First-principles data

At the HSE06 hybrid DFT level, CdRuF6 (R-3) shows a maximum atom-resolved spin moment of 1.671 μ_B.

According to vdW-DF2, Li2MoOF5 (Cm) has a maximum atom-resolved spin moment of 0.801 μ_B.

According to r2SCAN+SOC, VFe3Se4 (P-43m) (remark: doubtful) has a maximum atom-resolved spin moment of 3.131 μ_B and a highest atom-resolved orbital moment mL in absolute value of 0.086 μ_B.

According to r2SCAN+rVV10, RbFeSe2 (C2/c) ((010) in-plane biaxial strain of +0.8%) has a maximum atom-resolved spin moment of 3.499 μ_B. Experiment gives unstrained RbFeSe2 (C2/c) an ordered moment of 2.66 μB (powder, for Fe, neutron diffraction).

At the DFT (PBEsol) level, Ba3NiO4 (R-3c) (uniaxial strain ∥ [11-20]: +2.4%, transverse dimensions constant) shows a maximum atom-resolved spin moment of 1.239 μ_B and a uniaxial tensile stress (negative in compression) of 3.149 GPa.

According to AM05, MnCN2 (R-3m) has a maximum atom-resolved spin moment of 4.304 μ_B.

At the r2SCAN meta-GGA level, YCoF6 (R-3) shows a maximum atom-resolved spin moment of 3.226 μ_B.

At the PBEsol+SOC level, Tl2MnSnTe4 (I-42m) shows a maximum atom-resolved spin moment of 4.172 μ_B and a highest atom-resolved orbital moment mL in absolute value of 0.037 μ_B.

According to PBEsol+SOC, LaCrO3 (R-3c) (remark: not the ground state) has a maximum atom-resolved spin moment of 2.680 μ_B and a highest atom-resolved orbital moment mL in absolute value of 0.031 μ_B. In the lab, LaCrO3 (perovskite, Pnma) shows an ordered moment of 2.8 μB (for Cr).

According to optB88-vdW+U, beta-Co2As2O7 has a maximum atom-resolved spin moment of 2.756 μ_B.

At the TASK level, NiPtF6 (R-3) shows a maximum atom-resolved spin moment of 1.781 μ_B.

At the r2SCAN meta-GGA level, Tl2MnSnSe4 (I-42m) (remark: doubtful: the result may have an error that comes from the set-up or the analysis) shows a maximum atom-resolved spin moment of 4.459 μ_B.